Calculated properties

formula, space group, case, method, remark, result, expt.
L12 MgAg3, -, -, DFT-PBE, -, cell volume per atom 18.0 Å³ per atom, volume 17.34 Å³/atom (diffraction)
cubic Sc4CuAu3, #229, -, PET-MAD-S 1.6 (machine-learned potential), doubtful: the cell and its end members may not have kept one structure, alloy formation enthalpy from the Pm-3m parent compounds ScAu and ScCu 3.690 meV atom⁻¹, -
Al3P2N, Imm2, -, DFT (LDA), -, lowest Γ-point phonon frequency excluding acoustic modes (imaginary reported as negative) 141.7 1/cm, -
tetragonal hafnium(IV) oxide (HfO2), #141, with the lattice vectors of TiO2, DFT (LDA), without LO-TO splitting, ω_max(Γ) 904 1/cm, unstrained HfO2 (P21/c): highest zone-centre phonon 773 cm⁻¹ (Raman scattering)